{"formula": "C8H10", "sg": "Pbca", "case": "-4.5% biaxial strain in the (100) plane", "xc": "r2SCAN+D3(BJ)", "remark": "without LO-TO splitting", "highest phonon wavenumber at q = 0 (without LO–TO splitting) [1/cm]": 3421}
{"formula": "ordered ZnGe0.5Sn0.5As2", "sg": "I-42m", "xc": "MACE-MPA-0 (machine-learned potential)", "remark": "without LO-TO splitting", "highest phonon wavenumber at q = 0 (without LO–TO splitting) [1/cm]": 246}
{"formula": "K2NaSnOF5", "sg": "I4mm", "xc": "SevenNet-l3i5 (machine-learned potential)", "remark": "without LO-TO splitting", "highest phonon wavenumber at q = 0 (without LO–TO splitting) [1/cm]": 732}
{"formula": "W3OsS4", "sg": "P-1", "xc": "PBEsol", "remark": "without LO-TO splitting", "highest phonon wavenumber at q = 0 (without LO–TO splitting) [1/cm]": 485}
{"formula": "potassium hexachloroplatinate(IV) (K2PtCl6)", "sg": "P4/mnc", "observed": "K2PtCl6 (cubic, Fm-3m): highest zone-centre phonon = 346 cm⁻¹ (powder, Raman and INS)", "xc": "PBEsol", "remark": "without LO-TO splitting", "highest phonon wavenumber at q = 0 (without LO–TO splitting) [1/cm]": 343}
{"formula": "ordered Ca2Au2As0.5P0.5Bi", "sg": "P3m1", "xc": "SevenNet-0 (machine-learned potential)", "remark": "without LO-TO splitting", "highest phonon wavenumber at q = 0 (without LO–TO splitting) [1/cm]": 174}
{"formula": "γ-titanium aluminide", "case": "+2.25% [110] uniaxial strain, lateral dimensions fixed", "xc": "EAM (force field)", "remark": "without LO-TO splitting", "highest phonon wavenumber at q = 0 (without LO–TO splitting) [1/cm]": 277}
{"formula": "TaZrSTe3", "sg": "P3m1", "xc": "rVV10", "remark": "without LO-TO splitting", "highest phonon wavenumber at q = 0 (without LO–TO splitting) [1/cm]": 276}
{"formula": "Ca2PtAu", "sg": "Amm2", "case": "uniaxial strain ∥ [100]: +2.4%", "xc": "PBEsol", "remark": "without LO-TO splitting", "highest phonon wavenumber at q = 0 (without LO–TO splitting) [1/cm]": 210}
{"formula": "ordered YSc0.5Al0.5N2", "sg": "Pmm2", "xc": "PET-OMat-S (machine-learned potential)", "remark": "without LO-TO splitting", "highest phonon wavenumber at q = 0 (without LO–TO splitting) [1/cm]": 630}
{"formula": "Ba2AgHg4Sb3", "sg": "P-4m2", "xc": "PET-OMat-S (machine-learned potential)", "remark": "doubtful: it relaxed to a cell whose proportions differ from the given one's by over 8%; without LO-TO splitting", "highest phonon wavenumber at q = 0 (without LO–TO splitting) [1/cm]": 130}
{"formula": "Hf6VSb2", "sg": "P-62m", "xc": "MACE-MPA-0 (machine-learned potential)", "remark": "without LO-TO splitting", "highest phonon wavenumber at q = 0 (without LO–TO splitting) [1/cm]": 166}
{"formula": "Hf2NbTe6", "sg": "C2/m", "xc": "rVV10", "remark": "without LO-TO splitting", "highest phonon wavenumber at q = 0 (without LO–TO splitting) [1/cm]": 204}
{"formula": "C24H12B2N4S4", "sg": "P-1", "case": "at 1 gigapascals", "xc": "r2SCAN+D3(BJ)", "remark": "without LO-TO splitting", "highest phonon wavenumber at q = 0 (without LO–TO splitting) [1/cm]": 3225}
{"formula": "MgTiAg4", "sg": "Cmmm", "xc": "PBEsol", "remark": "without LO-TO splitting", "highest phonon wavenumber at q = 0 (without LO–TO splitting) [1/cm]": 258}
{"formula": "Nb3Ni2Si3Ge", "sg": "Cm", "xc": "PET-OMat-S (machine-learned potential)", "remark": "without LO-TO splitting", "highest phonon wavenumber at q = 0 (without LO–TO splitting) [1/cm]": 494}
{"formula": "ordered Al0.5Ga0.5", "sg": "R-3m", "case": "under biaxial strain of -1% in the (0001) plane", "xc": "PBEsol", "remark": "doubtful: the k-mesh, or the interpolation on it, may be too coarse; without LO-TO splitting", "highest phonon wavenumber at q = 0 (without LO–TO splitting) [1/cm]": 262}
{"formula": "GeSeTe", "case": "sheet, +1% in-plane biaxial strain", "xc": "r2SCAN", "remark": "without LO-TO splitting", "highest phonon wavenumber at q = 0 (without LO–TO splitting) [1/cm]": 242}
{"formula": "CdIn4P4S", "sg": "R3m", "xc": "PET-OMat-S (machine-learned potential)", "remark": "without LO-TO splitting", "highest phonon wavenumber at q = 0 (without LO–TO splitting) [1/cm]": 318}
{"formula": "RbCoO6Cl", "sg": "P312", "xc": "MACE-MPA-0 (machine-learned potential)", "remark": "without LO-TO splitting", "highest phonon wavenumber at q = 0 (without LO–TO splitting) [1/cm]": 643}
{"formula": "ZnGeSb", "sg": "P-3m1", "xc": "PET-MAD-S 1.6 (machine-learned potential)", "remark": "without LO-TO splitting", "highest phonon wavenumber at q = 0 (without LO–TO splitting) [1/cm]": 240}
{"formula": "Sn2Hg2ZnSe5", "sg": "I-4m2", "xc": "PET-MAD-S 1.6 (machine-learned potential)", "remark": "without LO-TO splitting", "highest phonon wavenumber at q = 0 (without LO–TO splitting) [1/cm]": 178}
{"formula": "LiAlSe2", "sg": "I4/mcm", "xc": "PBEsol", "remark": "without LO-TO splitting", "highest phonon wavenumber at q = 0 (without LO–TO splitting) [1/cm]": 403}
{"formula": "NbWMoSe6", "sg": "P3m1", "xc": "rVV10", "remark": "without LO-TO splitting", "highest phonon wavenumber at q = 0 (without LO–TO splitting) [1/cm]": 318}